DFT results

Tellurium substituting for sulfur (Te_S) (site 2 of 5) in MgCd2Zn2S5 (space group R3m, No. 160) (1 in 20) was studied in LDA, where its theoretical widest gap near the Fermi level equals 1.189 eV and its theoretical gap between filled and empty levels equals 1.189 eV. Within MACE-MPA-0 (machine-learned potential), the (100) surface of Ti2IrNiSi2 (space group Pmn21) (3.7 Å film) is found to have a surface energy of 2.19 J/m2. The (010) surface of Ga2AlN3 (space group Immm) (6.2 Å film) was studied in LDA, where its surface energy equals 1.31 J/m2. Arsenic substituting for tellurium (As_Te) in Hg2STe (space group R3m, No. 160) (1 in 7) was studied in PBEsol, where its density of states within about 0.4 eV of the Fermi level equals 0.181 states/eV per atom. the rock-salt BaO(1 1 0) surface (9.9 Å film) was studied in PBE, where its theoretical band gap equals 1.32 eV. When bulk BaO (Fm-3m) is measured, the band gap is 4.2 eV (single crystal). Within PBE, a neutral missing germanium atom (V_Ge) (next to 4 Ge) in SnGe4C (space group P3m1, No. 156) (24-atom cell) is found to have a density of states within about 0.4 eV of the Fermi level of 0.317 states/eV per atom. Within PBE, RhAl2 (space group P4/mmm, No. 123) is found to have a density of states within about 0.4 eV of the Fermi level of 0.390 states/eV per atom. A sheet of MoPI (space group P63mc) (3 layers) was studied in rev-vdW-DF2, where its density of states within about 0.2 eV of the Fermi level equals 0.407 states/eV per atom. Within PBE+D3(BJ), a 2D sheet of 3R-MoSe2 (5 layers) is found to have a mean distance to the nearest neighbour of 2.526 Å, a height between the outermost atoms of 28.70 Å and a mean spacing of the layers of 6.339 Å. The neutral magnesium self-interstitial (Mg_i) in MgS (space group P6_3mc, No. 186) (64-atom cell) was studied in PBE, where its net spin moment of the cell equals 0.000 μB and its largest spin moment on one atom equals 0.000 μB. Within PBE, the rock-salt TiC(0 0 1) surface (10.8 Å film) is found to have a mean distance to the nearest neighbour of 2.127 Å, a distance between the film's outermost nuclei of 8.744 Å and a shortest distance between two atoms of 2.082 Å. Zn substituting for Cu in MgCu4Sn (space group F-43m) (1 in 16) was studied in PBE (remark: doubtful: it includes the strain energy of another functional's geometry), where its substitution energy equals -0.09 eV. Within PBE, the WZ InP(10-10) surface (14.5 Å film) is found to have an electron affinity of 4.29 eV. When InP (cubic, F-43m) is measured, the electron affinity is 4.4 eV. A 2D sheet of rucklidgeite (PbBi2Te4) (space group R-3m, No. 166) (2 layers) was studied in HSE06, where its theoretical band gap equals 1.08 eV. In experiments on PbBi2Te4 (R-3m), the band gap is 0.23 eV (an indirect gap, at 17 K, by angle-resolved photoemission, on a single crystal). Cl substituting for S in Ga4TeSe2S (space group R3m) (1 in 4) was studied in PBE+D3(BJ) (remark: doubtful: the moment doesn't fit the electron count, so bands are partly filled on this k-mesh), where its net spin moment of the cell equals 0.704 μB and its largest spin moment on one atom equals 0.039 μB. The (1 1 1) surface plane of cuprite (Cu2O) (9.8 Å film) was studied in PBE (remark: doubtful: it includes the strain energy of another functional's geometry), where its surface energy equals 0.66 J/m2. Within r2SCAN, AgTe2Se (space group I4/mmm, No. 139) (remark: doubtful) is found to have a density of states within about 0.4 eV of the Fermi level of 0.458 states/eV per atom. Within PBEsol, WZ InAs is found to have an energy of formation of -0.20 eV/atom. Experiment gives InAs (F-43m) a formation enthalpy of -58.6 kJ/mol (298 K). rhombohedral perovskite LaGaO3 was studied in PBE, where its lattice constant a equals 5.599 Å, its lattice constant c equals 13.46 Å, its density equals 6.996 g/cm³, its mean distance to the nearest neighbour equals 2.087 Å and its shortest distance between two atoms equals 2.005 Å. Experiment gives it a = 5.579, c = 13.54 Å (high-temperature, LaAlO3 type, high-temperature phase, hexagonal axes). Experiment gives LaGaO3 (perovskite, Pnma) a density of 7.208 g/cm³ (from unit-cell volume). Within PBEsol, In2GaAlSb3As (space group Amm2) is found to have a density of 5.303 g/cm³, a mean distance to the nearest neighbour of 2.599 Å, a lattice constant a of 8.814 Å, a lattice constant b of 8.765 Å, a lattice constant c of 12.43 Å and a mean distance from Sb to its 4 nearest neighbours of 2.735 Å. A neutral F vacancy (next to 4 Cs and 2 Rb) in Cs3RbF4 (space group Pm-3m) (32-atom cell, from the pure elements) was studied in SevenNet-0 (machine-learned potential), where its defect formation energy equals 3.63 eV. 1T-SnSe2 (space group P-3m1) was studied in PBE+D3(BJ), where its elastic constant C44 equals 10.79 GPa. Within PBE, InGaO3 (space group R-3, No. 148) is found to have a lattice constant a of 5.293 Å, a lattice constant c of 14.27 Å, a density of 6.692 g/cm³, a mean distance to the nearest neighbour of 2.009 Å and a shortest distance between two atoms of 1.980 Å. Within r2SCAN, WMo2VS3O5 (space group Cm, No. 8) (remark: doubtful: it includes the strain energy of another functional's geometry) is found to have an energy of formation of -1.62 eV/atom.